Computed values

Within GW (G₀W₀@PBE), BrClCsIn [P4mm] is found to have a calculated minimum direct band gap of 4.336 eV.

HfS4Zr [P2_1/m] was studied in MACE-MPA-0 (machine-learned potential), where its mean atomic volume equals 20.6 Å^3/atom.

Within DFT-r2SCAN, CrNbS4 [P-6m2] (at 2 GPa) (remark: doubtful) is found to have a DOS near EF (about ±0.2 eV) of 0.455 states/eV per atom.

O6Sn2TiZr [P4/mmm] was studied in DFT-PBE, where its calculated minimum direct band gap equals 1.204 eV.

O8Si3Ti [P3m1] was studied in DFT (LDA), where its calculated minimum direct band gap equals 4.327 eV.

N2TiZr [P4/mmm] was studied in DFT (LDA), where its DOS near EF (about ±0.2 eV) equals 0.399 states/eV per atom and its ⟨vF⟩ equals 7.501 10⁵ m/s.

AuBe5-type HfNi5 was studied in DFT-PBE (remark: doubtful: the k-mesh, or the interpolation on it, may be too coarse), where its DOS near EF (about ±0.2 eV) equals 1.085 states/eV per atom.

Within DFT-PBEsol, Ge3N8Si3 [C2] (biaxially strained by +2% in the (010) plane, cell otherwise fixed) is found to have an average electron effective mass of 0.32 mₑ.

CoFePt [Imm2] (ε_[010] = +2%, uniaxial) was studied in EAM (force field), where its mean atomic volume equals 12.1 Å^3/atom.

Within PET-OMat-S (machine-learned potential), BaMnSb2 [I4/mmm] (at 2 GPa) is found to have a mean atomic volume of 28.8 Å^3/atom. Measurements on BaMnSb2 (I4/mmm) at ambient pressure find a volume of 31.22 Å³/atom (diffraction).

AlO3Sc [P3m1] was studied in DFT-HSE06, where its calculated band-gap energy equals 5.25 eV.

Within DFT-PBEsol, Na3As-type Na3Sb (-1.2% (11-20) biaxial strain) (remark: without LO-TO splitting) is found to have an ω_max(Γ) of 209 cm^-1.

Al2Ge2S5 [P-3m1] was studied in DFT (LDA) (remark: doubtful), where its DOS near EF (about ±0.2 eV) equals 0.052 states/eV per atom.

Within DFT-PBEsol, Fe2MnNi9 [P-3m1] (-0.75% (0001) biaxial strain) is found to have a mean atomic volume of 10.6 Å^3/atom.

S9SeSn4V [P3m1] (+2.4% (0001) biaxial strain) was studied in DFT-r2SCAN, where its DOS near EF (about ±0.4 eV) equals 0.179 states/eV per atom, its DOS spin polarization near EF equals 78.28 % and its maximum spin magnetic moment on a single atom equals 1.486 μB.

Nb2TiN3 [I4/mmm] was studied in SevenNet-0 (machine-learned potential), where its shear modulus (VRH average) equals 102.8 GPa, its Hill-averaged Young's modulus equals 275.1 GPa, its elastic stiffness coefficient c11 equals 374.9 GPa, its elastic stiffness coefficient c12 equals 252.8 GPa, its elastic stiffness coefficient c13 equals 206.2 GPa and its elastic stiffness coefficient c33 equals 464.6 GPa.

AlGa2LuO6 [R3] (fixed ScGa2AlO6 cell) was studied in DFT-PBE, where its average electron effective mass equals 0.32 mₑ.

Within DFT-PBEsol, CGe4Pb2Si3 [R3m] is found to have a mean atomic volume of 22.4 Å^3/atom.

An atomically thin sheet of NbReS6W (in-plane uniaxial ε = -1%, ⊥ shortest lattice translation) was studied in DFT-PBE, where its a-axis lattice constant equals 3.216 angstrom, its unit cell dimension b equals 16.48 angstrom, its mean distance to the closest neighbouring atom equals 2.407 angstrom, its vertical height h between the lowest and highest atoms equals 3.219 angstrom, its shortest Nb–neighbor distance in the first coordination shell equals 2.448 angstrom and its maximum distance from Nb to its first-shell neighbors equals 2.462 angstrom.

CdSe [F-43m] (fixed CdS cell) was studied in GW (G₀W₀@PBEsol), where its calculated minimum direct band gap equals 1.543 eV. In the lab, unstrained CdSe (zincblende, F-43m) shows a band gap of 1.7 eV (300 K).

Within DFT-PBEsol, HfO6Zr2 [Immm] is found to have a calculated band-gap energy of 3.39 eV.

Within DFT-PBEsol, FNZr [F-43m] (ε_[001] = -0.5%, uniaxial) is found to have a lowest zone-centre optic mode frequency (negative when imaginary) of 261.3 cm^-1 and an average high-frequency dielectric constant of 6.828.

NbSi6TaW [P2] was studied in DFT-PBE, where its ρ_calc equals 8.066 g/cm³, its mean distance to the closest neighbouring atom equals 2.563 angstrom, its a-axis lattice constant equals 4.741 angstrom, its unit cell dimension b equals 6.563 angstrom, its cell length c equals 4.773 angstrom and its conventional-cell β equals 119.8 degrees.

Within PBE+D3(BJ), Ga2AlAsSb2 [P3m1] is found to have a calculated band-gap energy of 0.23 eV.